Calculated properties

## GeSi11 (P3m1)
GFN1-xTB (tight binding) results
volume per atom: 22.2 A^3/atom

## Rb2AgIrCl6 (I4/m)
r2SCAN results
volume per atom: 25.6 A^3/atom

## SnNiBaSb (Cmcm)
PBEsol results
volume per atom: 25.3 A^3/atom

## In2Ga3As4Sb (Cm)
r2SCAN+D3(BJ)-ATM results
volume per atom: 25.8 A^3/atom

## Cu2GeS3 (Imm2)
r2SCAN results
volume per atom: 18.3 A^3/atom

## CsRbH4N2 (Pm)
r2SCAN results
volume per atom: 16.6 A^3/atom

## BaMgOS (P63mc)
PBEsol results
volume per atom: 22.0 A^3/atom

## LaRb3Cl6 (R-3)
HISS results
volume per atom: 38.5 A^3/atom

## Zn2MgGe3 (Cmmm)
OFR2 results
volume per atom: 17.1 A^3/atom

## TiN (R3m)
PBEsol results
volume per atom: 9.4 A^3/atom
experiment: TiN (Fm-3m): volume = 9.51 Å³/atom (diffraction)

## ZnSr2PAs (P21/m)
r2SCAN results
volume per atom: 27.8 A^3/atom

## ZnPt2LaSi2 (P-3m1)
r2SCAN results
volume per atom: 18.2 A^3/atom